Computed values

We ran PBEsol on ordered Sc0.25Al0.75N in P3m1 and found that its volume is 11.4 Å3/atom.
When Be5Pt in F-43m is calculated with PET-OMAD-S (machine-learned potential), the volume is 8.7 Å3/atom.
When InGaO3 II (uniaxial strain ∥ [0001]: -0.8%) is calculated with PET-OMat-S (machine-learned potential), the volume is 12.0 Å3/atom. When unstrained InGaO3 (P63/mmc) is measured, the volume is 11.42 Å³/atom (diffraction).
When Be1 Se1 Te1 Zn1 in P3m1 ((0001)-plane biaxial strain: +0.75%) is calculated with PET-MAD-S 1.6 (machine-learned potential), the volume is 23.0 Å3/atom.
When TaVN in P4/nmm is calculated with PBE, the volume is 11.7 Å3/atom.
We ran PBE on ordered Sc0.5Al0.5N in P4/mmm and found that its volume is 10.2 Å3/atom.
We ran PET-OMat-S (machine-learned potential) on Mo2 Pt1 W1 in P4/mmm and found that its volume is 15.7 Å3/atom.
We ran r²SCAN on D022 titanium trialuminide (under 3 GPa pressure) and found that its volume is 15.3 Å3/atom.
We ran PBE on Nb1 Si1 Zr1 in P3m1 and found that its volume is 19.5 Å3/atom.
We ran PBEsol on half-Heusler MgNiSb and found that its volume is 18.1 Å3/atom.
We ran MACE-MPA-0 (machine-learned potential) on CdSe in Fm-3m and found that its volume is 23.7 Å3/atom. Experiment gives CdSe (P63mc) a volume of 28.05 Å³/atom (diffraction).
We ran PW91 on rock salt scandium mononitride and found that its volume is 11.4 Å3/atom. Experimentally, it has a volume of 10.94 Å³/atom (diffraction).
We ran PBEsol on CsCl-type TiRu and found that its volume is 14.1 Å3/atom. As measured, it has a volume of 14.47 Å³/atom (diffraction).
We ran BLYP on A15 Mo3Ge and found that its volume is 16.0 Å3/atom.
When rock-salt LuS in Fm-3m (+1.5% biaxial strain in the (001) plane) is calculated with WC, the volume is 19.3 Å3/atom. Experiment gives unstrained LuS (Fm-3m) a volume of 18.82 Å³/atom (diffraction).
When Au2 Ba1 in P6/mmm ((10-10)-plane biaxial strain: -1%) is calculated with MACE-MPA-0 (machine-learned potential), the volume is 29.3 Å3/atom. Experimentally, unstrained Au2 Ba1 (P6/mmm) has a volume of 27.44 Å³/atom (diffraction).